## CaPb2SnTe4 (P4/mmm)
GW (G0W0@r2SCAN) results
calculated electronic band gap: 0.80 eV

## BaMgNa2V2O8 (P-3)
r2SCAN+D3(BJ)-ATM results
lowest zone-centre optic mode frequency (negative when imaginary): 69.92 1/cm
orientationally averaged electronic relative permittivity εr,∞: 3.282
orientationally averaged refractive index in the long-wavelength limit: 1.812
double refraction (ne − no): -0.027

## Y3CuAl5 (P-62m, No. 189)
HISS+SOC results
calculated electronic band gap: 0.00 eV

## gallium monoxide (Imm2, No. 44), -1% strain applied along the [010] axis
r²SCAN results
unit-cell parameter a: 3.082 angstrom
b: 8.069 angstrom
c-axis length: 4.888 angstrom
ρ: 4.683 g/cm³
mean nearest-neighbor separation: 1.891 angstrom
smallest first-neighbour distance of oxygen: 1.891 angstrom

## monoclinic copper germanium sulfide, (010) plane strained biaxially by +1%
HSE results
calculated minimum direct band gap: 1.287 eV
energy relative to the unstrained structure: 1.651 meV atom⁻¹
average of the two in-plane principal stresses (tension taken as positive): 1.406 GPa
experimental value: unstrained Cu2GeS3 (Cc): band gap 1.59 eV (exciton photoluminescence)

## Ca2Co3Ag (R-3m, No. 166)
MACE-MPA-0 (machine-learned potential) results
volume per atom: 17.3 A^3/atom

## AgPN2 (I-42d, No. 122), under 4 GPa
GGA-PBEsol results
volume per atom: 10.7 A^3/atom

## LaLiSTe (R-3m), +1.5% biaxial strain in the (10-10) plane
BEEF-vdW results
volume per atom: 28.6 A^3/atom

## Ga2AlBAs4 (R3m, No. 160)
TASK results
electron effective mass m*: 0.12 m_e

## Y2FeNi (P4/mmm, No. 123)
PBEsol+SOC results
magnetization M: 0.40 μB per atom

## YInO2S (P4mm)
r²SCAN results
lowest zone-centre optic mode frequency (negative when imaginary): 124.7 1/cm
isotropic average of the lattice thermal conductivity tensor at 300 K: 11.76 W/(m·K)
phonon thermal conductivity perpendicular to the c-axis at 300 K: 13.42 W/(m·K)
lattice thermal conductivity parallel to c (300 K): 8.438 W/(m·K)
direction-averaged lattice contribution to the thermal conductivity at 300 K with every element isotopically pure: 11.79 W/(m·K)

## Pt2Pd3 (I4/mmm, No. 139), (110) biaxial strain, ε∥ = +1.5%, ε⊥ = 0
HSE results
lowest zone-centre optic mode frequency (negative when imaginary): 56.04 1/cm

## Mn2Ge (P6_3/mmc, No. 194), (0001) plane strained biaxially by +0.5%
r²SCAN results
lowest zone-centre optic mode frequency (negative when imaginary): 116.8 1/cm

## CdIn2HfO6 (R3, No. 146)
r²SCAN results
hole effective mass (harmonic mean over directions): 1.514 m_e

## YScCd (I4mm, No. 107)
HSE results
electronic DOS in a window of about ±0.2 eV centered on the Fermi energy: 0.932 states/eV per atom
average electron speed at the Fermi level: 2.490 10⁵ m/s
Hill-averaged shear modulus GH: 36.56 GPa
modulus of elasticity (Hill average): 90.31 GPa
elastic constant C11: 91.26 GPa
elastic constant C12: 31.71 GPa

## KAu2PSe4 (I222, No. 23)
HSE results
lowest zone-centre optic mode frequency (negative when imaginary): 20.30 1/cm

## Eu2GaAl (R3m)
rVV10 results
electronic DOS in a window of about ±0.2 eV centered on the Fermi energy: 3.138 states/eV per atom
average electron speed at the Fermi level: 0.688 10⁵ m/s
spin polarization near the Fermi level: 79.94 %
maximum spin magnetic moment on a single atom: 6.968 Bohr magnetons

## Cd3ZnSe4 (Amm2, No. 38), +3.6% shear deformation between [010] and [100]
HSE results
calculated minimum direct band gap: 1.525 eV
energy relative to the unstrained structure: 1.235 meV atom⁻¹
τ: 0.401 GPa

## zinc metasilicate (Amm2, No. 38)
GGA-PBEsol results
remark: without LO-TO splitting
top zone-centre optical mode: 976 1/cm

## Cs3TeO4F (P-43m, No. 215), (111) plane strained biaxially by +3%
r²SCAN results
lowest zone-centre optic mode frequency (negative when imaginary): 30.39 1/cm
orientationally averaged electronic relative permittivity εr,∞: 2.407
orientationally averaged refractive index in the long-wavelength limit: 1.552
double refraction (ne − no): 0.002

## Ba2TiSnS6 (R-3, No. 148)
GGA-PBEsol results
hole effective mass (harmonic mean over directions): 0.449 m_e
Hill-averaged shear modulus GH: 21.79 GPa
modulus of elasticity (Hill average): 59.23 GPa
ω_max(Γ) of the simulation cell: 371.6 1/cm
Voigt-Reuss-Hill Poisson ratio ν_VRH: 0.359
vL (polycrystal): 4.674 km/s

## MgSbO2F (P2_1/m, No. 11), +2% strain along [001], no Poisson relaxation
rVV10 results
calculated minimum direct band gap: 3.549 eV

## NaBaHgSb (F-43m)
r²SCAN results
volume per atom: 32.6 A^3/atom

## NaBVO4 (I-4, No. 82)
r²SCAN results
calculated electronic band gap: 0.60 eV

## CsGaC2S6 (R-3, No. 148)
PET-OMat-S (machine-learned potential) results
volume per atom: 25.7 A^3/atom

## In2CoNiSb2 (R3m), +0.5% biaxial strain in the (10-10) plane
DFT-LDA results
electronic DOS in a window of about ±0.2 eV centered on the Fermi energy: 0.403 states/eV per atom

## YPt2Li (I4/mmm, No. 139)
r²SCAN results
product of resistivity and electron mean free path in the ab plane: 11.51 10⁻¹⁶ Ω m²
ρ × λ parallel to the c axis: 16.29 10⁻¹⁶ Ω m²

## La2PtGe3 (Pmm2, No. 25)
MGGAC results
calculated electronic band gap: 0.00 eV

## SrGaAs (P3m1, No. 156)
PET-OMAD-S (machine-learned potential) results
volume per atom: 25.1 A^3/atom

## CoPt2 (C2/m, No. 12)
HISS results
volume per atom: 14.6 A^3/atom

## Zn3SeTeS (Cc, No. 9)
HSE results
remark: doubtful: it includes the strain energy of another functional's geometry
mixing energy relative to Zn3SeTe2 and Zn3SeS2 in the Cc structure: 21.05 meV atom⁻¹

## calcium magnesium oxide (P4/nmm, No. 129)
B3PW91 results
volume per atom: 12.8 A^3/atom